Calculated properties

Within r²SCAN, EuBi2O4I (space group P4/mmm) is found to have a Pugh's ratio B/G of 1.79, a compressional wave velocity of 3.81 km/s, a S-wave velocity VS of 2.16 km/s, an average sound velocity of 2.40 km/s, a θD of 268 K and an amorphous limit of the lattice thermal conductivity of 0.64 W/m-K.

Ga4Ir3Ca (space group #123) was studied in r²SCAN, where its intensity reflection coefficient at 450 nm equals 56 %, its intensity reflection coefficient at 550 nm equals 56 %, its intensity reflection coefficient at 633 nm equals 58 % and its intensity reflection coefficient at 650 nm equals 58 %.

TaNb3C2As2 (space group P3m1) was studied in r²SCAN, where its ρ × λ (worst axis) equals 13.8 ×10⁻¹⁶ Ω m².

CdTl2GeTe4 (space group #121) was studied in r2SCAN+rVV10, where its mean atoms-in-molecules (AIM) charge on Tl equals 0.48 e, its mean atoms-in-molecules (AIM) charge on Cd equals 0.60 e, its mean atoms-in-molecules (AIM) charge on Ge equals 0.45 e and its mean atoms-in-molecules (AIM) charge on Te equals -0.50 e.

Pt2Zr (space group #62) was studied in r²SCAN, where its N(EF) equals 0.30 per eV per atom.

Zr2Rh4Ir2B (space group I4/mmm) was studied in r²SCAN, where its ρ × λ (worst axis) equals 11.6 ×10⁻¹⁶ Ω m².

Au2La3Sb3 (space group #194) was studied in r2SCAN+rVV10, where its real part of the dielectric constant at a wavelength of 633 nm equals 6.5 and its imaginary dielectric function ε2(633 nm) equals 20.

ordered Cs0.25Na0.75NO3 (space group #155) was studied in HSE, where its calculated energy gap equals 4.81 eV.

Measurements on Fe3Al (Fm-3m) find a formation enthalpy of -78 kJ/mol (assessed experimental data). Fe3Al (space group I4/mmm) was studied in r²SCAN, where its ΔHf equals -0.16 eV atom⁻¹.

V3Cu5TlO13 (space group #2) was studied in r2SCAN+U, where its largest local spin moment inside an integration sphere equals 0.72 μ_B.

USr2O4 (space group #55) was studied in r2SCAN+U shifted to the HSE06 gap, where its RI at 589 nm (along a) equals 2.03, its b-axis refractive index at 589 nm equals 1.98 and its real part of the refractive index for E ∥ c at 589 nm equals 2.18.

Within r²SCAN, Mg5Ag (space group P-62m) is found to have a mean atoms-in-molecules (AIM) charge on Mg of 1.18 e and a mean atoms-in-molecules (AIM) charge on Ag of -3.59 e.

Within r²SCAN, BaHg(SeO3)2 (space group R-3) is found to have a mn* parallel to the (001) plane of 0.99 m0 and an electron effective mass me* along the c direction of 3.3 m0.

Within r²SCAN, Sn2La5Si (space group #55) is found to have a Sn 5p PDOS per atom integrated over occupied states of 3.0, a band center ε_5p − EF of occupied Sn states of -1.45 eV, a Si 3p PDOS per atom integrated over occupied states of 2.9 and a band center ε_3p − EF of occupied Si states of -1.68 eV.

Sn4AuIr3Sr2 (space group #115) was studied in r²SCAN, where its Sr 4d partial density of states at the Fermi level per eV per Sr atom equals 0.50, its Ir 5d partial density of states at the Fermi level per eV per Ir atom equals 0.78, its Au 5d partial density of states at the Fermi level per eV per Au atom equals 0.12, its Sn 5s partial density of states at the Fermi level per eV per Sn atom equals 0.057 and its Sn 5p partial density of states at the Fermi level per eV per Sn atom equals 0.47.

Within r²SCAN, YIr2CuB (space group P4/mmm) is found to have a mean atoms-in-molecules (AIM) charge on Y of 1.81 e, a mean atoms-in-molecules (AIM) charge on Ir of -0.88 e, a mean atoms-in-molecules (AIM) charge on Cu of 0.10 e and a mean atoms-in-molecules (AIM) charge on B of -0.15 e.